LiAlSi (P4/nmm, No. 129) was studied in GGA-PBEsol, where its volume per atom equals 17.4 Å3/atom. As measured, LiAlSi (F-43m) has a volume of 17.38 Å³/atom (diffraction).

Sb2Se2S (Pnma, No. 62) was studied in PBE+D3(BJ), where its average distance between each S atom and its closest neighbour equals 2.590 Å.

Within PBE+D3, the BaAg2S2(11-20) surface (P-3m1, No. 164) (8.8 Å film) is found to have a calculated band gap of 1.28 eV.

CuAgIn2S4 (Ama2, No. 40) was studied in SevenNet-0+D3(BJ) (machine-learned potential), where its heat of formation equals -0.47 eV/atom.

the w-InN(11-20) surface (3.6 Å film) was studied in PBE+D3(BJ), where its calculated min. direct gap equals 1.329 eV. When bulk InN (wurtzite, P63mc) is measured, the band gap is 0.7 eV (298 K, approximate).

Within GGA-PBE, Sn-site Bi in SnSi4C5 (P3m1, No. 156) (1 in 4) is found to have a net μ_spin per cell of 0.922 μ_B and a largest atomic spin magnetic moment of 0.152 μ_B.

Within GGA-PBE, the Co2NiSi6(1 0 0) surface (I4/mmm, No. 139) (5.6 Å film) is found to have a D(E) averaged from about 0.2 eV below to about 0.2 eV above EF of 0.480 states/eV per atom.

Within GGA-PBE, a slab cut parallel to the (001) plane of MgMnGe (about 13 Å thick, with Ga for the outermost Mg) (remark: doubtful) is found to have a D(E) averaged from about 0.2 eV below to about 0.2 eV above EF of 0.585 states/eV per atom and a spin polarisation of the electronic states near the Fermi level of -17.23 %.

the BeSnAs2(11-20) surface (R3m, No. 160) (8.0 Å film) was studied in HSE, where its E_vac − E_VBM equals 5.26 eV.

the InSb-I(1 1 0) surface (11.7 Å film) was studied in r²SCAN, where its calculated band gap equals 0.77 eV. When bulk InSb (sphalerite, F-43m) is measured, the band gap is 0.18 eV (at Γ).

Si substituting for P (site 1 of 3) in a sheet of GeP (1 in 18) was studied in PBE+D3 (remark: doubtful), where its E_vac − E_VBM equals 5.53 eV.

Within PBE+D3(BJ), Ge-site Hf (next to 6 S) in GeSSe (P-3m1, No. 164) (1 in 8) is found to have a D(E) averaged from about 0.4 eV below to about 0.4 eV above EF of 0.238 states/eV per atom.

Within SCAN, a 2D sheet of BiSb3O2S4 is found to have a calculated band gap of 2.05 eV.

the baddeleyite-type HfO2(0 1 0) surface (7.8 Å film) was studied in LDA, where its surface energy γ equals 3.12 J m-2.

Within PET-MAD-S 1.6 (machine-learned potential), Ru2GeSi (P21, No. 4) (remark: without LO-TO splitting) is found to have a maximum zone-center phonon frequency (no LO-TO splitting) of 395 cm-1.

Within GGA-PBE, a slab cut parallel to the (010) plane of CdHg2Te3 (about 14 Å thick ({110} on the underlying cubic axes)) is found to have a calculated band gap of 0.81 eV.

Within GGA-PBEsol, the AuAlTe2(11-20) surface (P3m1, No. 156) (4.4 Å film) is found to have an electron affinity of 3.66 eV.

the 3R-CaSi2(10-11) surface (R-3m, No. 166) (16.1 Å film) was studied in revPBE, where its surface energy γ equals 0.88 J m-2.

A neutral In vacancy (site 1 of 2) in In2ScN3 (Cmc21) (24-atom cell) was studied in HSEsol (remark: doubtful), where its calculated maximum gap around the Fermi energy equals 0.829 eV.

Within PET-OMat-S (machine-learned potential), the MnFe2Ni3(1 1 0) surface (Pmmm, No. 47) (6.1 Å film) is found to have a surface energy γ of 2.04 J m-2.

the InAlPSb(11-20) surface (R3m, No. 160) (8.6 Å film) was studied in r²SCAN, where its electron affinity equals 3.92 eV.

Within revPBE, a 2D sheet of 1T-CrTe2 (P-3m1, No. 164) (4 layers) is found to have a D(E) averaged from about 0.2 eV below to about 0.2 eV above EF of 0.524 states/eV per atom, a spin polarisation of the electronic states near the Fermi level of 48.88 % and a largest atomic spin magnetic moment of 2.730 μ_B.

Hg substituting for In in In3ScAl2N6 (P31m) (1 in 9) was studied in GGA-PBE, where its calculated maximum gap around the Fermi energy equals 0.844 eV and its calculated E_gap (HOMO-LUMO) equals 0.000 eV.

Within EAM (force field), the MgAl4(0 1 0) surface (P-1, No. 2) (14.1 Å film) (remark: doubtful) is found to have a surface energy γ of 1.00 J m-2.

Ga2AlAsSb2 (P3m1, No. 156) was studied in PET-OMat-S (machine-learned potential), where its heat of formation equals -0.19 eV/atom.

the GaAlN2(1 1 0) surface (P4/mmm, No. 123) (6.2 Å film) was studied in GGA-PBE, where its electron affinity equals 3.76 eV.

Within GGA-PBEsol, YLu3Hf8Zr4 (P-6m2, No. 187) is found to have a volume per atom of 23.0 Å3/atom.

CdSiN2 (R3m, No. 160) was studied in MACE-MPA-0+D3(BJ) (machine-learned potential), where its volume per atom equals 12.2 Å3/atom.

Within optB88-vdW, the Pt2Si3(0001) surface (P63/mmc, No. 194) (6.0 Å film) is found to have a work function φ of 4.43 eV.

Within GFN1-xTB (tight binding), AlGa5NP2As3 (Cm, No. 8) is found to have a volume per atom of 21.0 Å3/atom.

A neutral Ni monovacancy (next to 2 Co, 8 Fe and 2 Ni) in Fe4CoNi3 (Cmmm, No. 65) (32-atom cell, from the pure elements) was studied in MACE-MPA-0 (machine-learned potential), where its E_f equals 1.98 eV.

Within PBE+D3(BJ), the Ag2Cu3Al5(0 1 0) surface (C2/m, No. 12) (8.3 Å film) (remark: doubtful: it includes the strain energy of another functional's geometry) is found to have a surface energy γ of 1.63 J m-2.